First-principles data

GGA-PBEsol gives GdAuSb2 [P4/nmm, #129] a mean density of states in a window of roughly ±0.2 eV centred on E_F of 0.374 states/eV per atom, a spin polarization P close to the Fermi level of -7.81 % and a maximum spin magnetic moment on a single atom of 6.740 μB.
GGA-PBEsol gives Hg2Au2O5 [P-3m1, #164] a mean density of states in a window of roughly ±0.2 eV centred on E_F of 0.429 states/eV per atom.
vdW-DF-cx gives Pd2AuIn [Fm-3m, #225] a mean density of states in a window of roughly ±0.2 eV centred on E_F of 0.376 states/eV per atom and a mean Fermi speed of 9.176 10⁵ m/s.
GGA-PBEsol predicts that SnSi3C2Ge2 [Pmm2, #25] ((001)-plane biaxial strain: +1.6%) has a mean density of states in a window of roughly ±0.2 eV centred on E_F of 0.279 states/eV per atom and a mean in-plane stress (negative in compression) of 1.983 GPa.
GGA-PBE gives titanium trialuminide (TiAl3) [Pmm2, #25] a mean density of states in a window of roughly ±0.2 eV centred on E_F of 0.665 states/eV per atom and a mean Fermi speed of 4.454 10⁵ m/s.
GGA-PBEsol gives Mn2NF [R-3m] (remark: not the ground state) a mean density of states in a window of roughly ±0.2 eV centred on E_F of 0.538 states/eV per atom, a mean Fermi speed of 2.786 10⁵ m/s, a spin polarization P close to the Fermi level of 1.94 % and a maximum spin magnetic moment on a single atom of 2.778 μB.
WC predicts that VNb2GeSi5 [I4mm] (at 6 GPa) has a mean density of states in a window of roughly ±0.2 eV centred on E_F of 0.340 states/eV per atom.
rSCAN gives Pd3NiGe2Si2 [Pm, #6] a mean density of states in a window of roughly ±0.2 eV centred on E_F of 0.301 states/eV per atom.
LDA predicts that rhombohedral bismuth (remark: doubtful) has a mean density of states in a window of roughly ±0.2 eV centred on E_F of 0.080 states/eV per atom.
RPBE gives strontium (Sr) [P6_3/mmc, #194] a mean density of states in a window of roughly ±0.2 eV centred on E_F of 1.300 states/eV per atom and a mean Fermi speed of 2.462 10⁵ m/s.
LDA predicts that TaReS2Se2 [P3m1] has a mean density of states in a window of roughly ±0.2 eV centred on E_F of 0.710 states/eV per atom.
GGA-PBE predicts that Fe2Ru3Ni3 [Pmmm] (+2.4% uniaxial strain along [010], other dimensions held) has a mean density of states in a window of roughly ±0.2 eV centred on E_F of 1.111 states/eV per atom, a spin polarization P close to the Fermi level of 1.86 % and a maximum spin magnetic moment on a single atom of 2.443 μB.
GGA-PBE predicts that yttrium monotelluride (YTe) [P-6m2, #187] has a mean density of states in a window of roughly ±0.2 eV centred on E_F of 1.358 states/eV per atom, a mean Fermi speed of 2.665 10⁵ m/s, a Hill-averaged shear modulus G_H of 34.84 GPa, a Young's modulus E in the Hill approximation of 87.54 GPa, an elastic tensor component C11 of 84.85 GPa and an elastic tensor component C12 of 40.15 GPa.
GGA-PBEsol predicts that SnGe [C2/m] (+1.5% biaxial strain in the (010) plane) has a mean density of states in a window of roughly ±0.2 eV centred on E_F of 0.458 states/eV per atom, an E(ε) − E(0) of 4.641 meV atom⁻¹ and a mean in-plane stress (negative in compression) of 2.012 GPa.
LAK predicts that RuAl3 [R-3m, #166] has a mean density of states in a window of roughly ±0.2 eV centred on E_F of 0.393 states/eV per atom and a mean Fermi speed of 8.564 10⁵ m/s.
GGA-PBE gives HfNiSi2 [Pmma] a mean density of states in a window of roughly ±0.2 eV centred on E_F of 0.436 states/eV per atom.
GGA-PBEsol predicts that ZrTi3Si4 [Pm, #6] ((001)-plane biaxial strain: -0.75%) has a mean density of states in a window of roughly ±0.2 eV centred on E_F of 0.305 states/eV per atom, an E(ε) − E(0) of 1.682 meV atom⁻¹ and a mean in-plane stress (negative in compression) of -2.183 GPa.
GGA-PBEsol predicts that Nb5CN4 [R-3m, #166] (under 20 GPa pressure) has a mean density of states in a window of roughly ±0.2 eV centred on E_F of 0.408 states/eV per atom.
WC gives FeTaS4 [P-6m2, #187] ((0001)-plane biaxial strain: +1.5%) a mean density of states in a window of roughly ±0.2 eV centred on E_F of 0.662 states/eV per atom, a spin polarization P close to the Fermi level of -17.52 % and a maximum spin magnetic moment on a single atom of 1.541 μB.
GGA-PBE gives TaVC2 [P-6m2, #187] a mean density of states in a window of roughly ±0.2 eV centred on E_F of 0.589 states/eV per atom and a mean Fermi speed of 4.298 10⁵ m/s.
GGA-PBEsol gives Ga3AlN2Sb2 [Pmm2, #25] (remark: doubtful: the k-mesh, or the interpolation on it, may be too coarse) a mean density of states in a window of roughly ±0.2 eV centred on E_F of 0.297 states/eV per atom.
GGA-PBEsol gives CrNiAs [P-62m, #189] (under +4.5% shear between [11-20] and [1-100]) a mean density of states in a window of roughly ±0.2 eV centred on E_F of 0.546 states/eV per atom, a spin polarization P close to the Fermi level of 45.27 %, a maximum spin magnetic moment on a single atom of 2.776 μB, an E(ε) − E(0) of 4.770 meV atom⁻¹ and a shear component of the stress tensor of 2.769 GPa. In the lab, unstrained CrNiAs (P-62m) shows an ordered moment of 1.25 μB (powder, for Cr, neutron diffraction).
r²SCAN gives Hf2VPtSi4 [Pm, #6] (uniaxial strain ∥ [100]: +1%) a mean density of states in a window of roughly ±0.2 eV centred on E_F of 0.486 states/eV per atom, an E(ε) − E(0) of 0.649 meV atom⁻¹ and a σ (uniaxial, tension positive) of 1.368 GPa.
revPBE gives Au2Na [Fd-3m] (on the lattice of Au2Bi) a mean density of states in a window of roughly ±0.2 eV centred on E_F of 0.282 states/eV per atom.
LDA (VWN) gives manganese distannide (MnSn2) [I4/mcm, #140] a mean density of states in a window of roughly ±0.2 eV centred on E_F of 0.606 states/eV per atom, a spin polarization P close to the Fermi level of -32.13 % and a maximum spin magnetic moment on a single atom of 2.047 μB. As measured, MnSn2 (I4/mcm) has an ordered moment of 2.33 μB (tetragonal, for Mn, 4.2 K).
LDA+SOC predicts that SnSiGe2 [P3m1, #156] (uniaxial strain ∥ [11-20]: +3%) has a mean density of states in a window of roughly ±0.2 eV centred on E_F of 0.077 states/eV per atom.
r²SCAN+rVV10 gives CsCl-type lead telluride a mean density of states in a window of roughly ±0.2 eV centred on E_F of 0.537 states/eV per atom, a mean Fermi speed of 5.975 10⁵ m/s and an energy relative to the rock-salt phase of 253.9 meV atom⁻¹.
GGA-PBE predicts that 2H-niobium disulfide has a mean density of states in a window of roughly ±0.2 eV centred on E_F of 0.867 states/eV per atom.
GGA-PBE gives α-tantalum a mean density of states in a window of roughly ±0.2 eV centred on E_F of 1.306 states/eV per atom and a mean Fermi speed of 6.105 10⁵ m/s.
vdW-DF-C09 gives InAlAsSb [R3m, #160] (remark: doubtful) a mean density of states in a window of roughly ±0.2 eV centred on E_F of 0.033 states/eV per atom.
GGA-PBE gives SbSe3 [P4/mmm, #123] a mean density of states in a window of roughly ±0.2 eV centred on E_F of 0.560 states/eV per atom.
optB86b-vdW gives TiGe2TaO6 [Fm-3m, #225] (under 4 GPa pressure) a mean density of states in a window of roughly ±0.2 eV centred on E_F of 0.431 states/eV per atom.